Q: What does PBEsol give for Li2Y6N7 (No. 166)?
A: The cell volume per atom is 13.3 A^3/atom.

Q: What does r²SCAN+rVV10 give for TiNb3Te3I5 (No. 160)?
A: The cell volume per atom is 29.4 A^3/atom.

Task: estimate the r²SCAN result for Pd3Zn2 (No. 65).
Answer: cell volume per atom 14.2 A^3/atom

Task: estimate the rev-vdW-DF2 result for YHF (No. 129).
Answer: cell volume per atom 12.6 A^3/atom

Q: What does r²SCAN give for Zr2NbO2N3 (No. 36)?
A: The cell volume per atom is 13.8 A^3/atom.

Task: estimate the r²SCAN result for Mg3VS4 (No. 221).
Answer: cell volume per atom 17.3 A^3/atom

Q: What does r²SCAN give for double perovskite Sr2YBiO6?
A: The cell volume per atom is 14.9 A^3/atom.

Q: What does r²SCAN give for NaCaGaNF (No. 129)?
A: The cell volume per atom is 14.7 A^3/atom.

Q: What does r²SCAN+rVV10 give for alpha-MnTe?
A: The cell volume per atom is 24.0 A^3/atom.
Experimentally, MnTe (P63/mmc) has a volume of 26.62 Å³/atom (diffraction).

Task: estimate the r²SCAN result for Y9Sn4Se10 (No. 12).
Answer: cell volume per atom 26.2 A^3/atom

Task: estimate the HSE06 result for B2AsP (No. 33).
Answer: cell volume per atom 12.5 A^3/atom

Task: estimate the r²SCAN result for V4Mn3Al (No. 160) (without spin polarization).
Answer: cell volume per atom 12.1 A^3/atom

Task: estimate the HSE06 result for MgNiP2O7 (P1).
Answer: cell volume per atom 10.7 A^3/atom

Task: estimate the r²SCAN result for ZnAlAsS (No. 160).
Answer: cell volume per atom 21.3 A^3/atom

Task: estimate the r²SCAN result for ReB3 (No. 194).
Answer: cell volume per atom 8.9 A^3/atom

Task: estimate the r²SCAN result for KZnN (No. 194).
Answer: cell volume per atom 16.4 A^3/atom

Task: estimate the r²SCAN result for LiAlGe2Si7As2 (No. 160).
Answer: cell volume per atom 21.2 A^3/atom

Q: What does rev-vdW-DF2 give for SbTe (No. 166)?
A: The cell volume per atom is 33.9 A^3/atom.

Task: estimate the r²SCAN result for Sr2La (No. 129).
Answer: cell volume per atom 50.0 A^3/atom

Q: What does r²SCAN+rVV10 give for CsCdSb (No. 129)?
A: The cell volume per atom is 35.9 A^3/atom.

Q: What does r²SCAN give for LiSr4Mg7ON7 (No. 156)?
A: The cell volume per atom is 14.1 A^3/atom.

Task: estimate the r²SCAN+rVV10 result for Dy2MgTiO6 (No. 14).
Answer: cell volume per atom 11.1 A^3/atom

Task: estimate the r²SCAN+rVV10 result for Hg2W3MoSe6S2 (No. 164).
Answer: cell volume per atom 21.0 A^3/atom

Task: estimate the r²SCAN result for CaHgSi (No. 216).
Answer: cell volume per atom 24.4 A^3/atom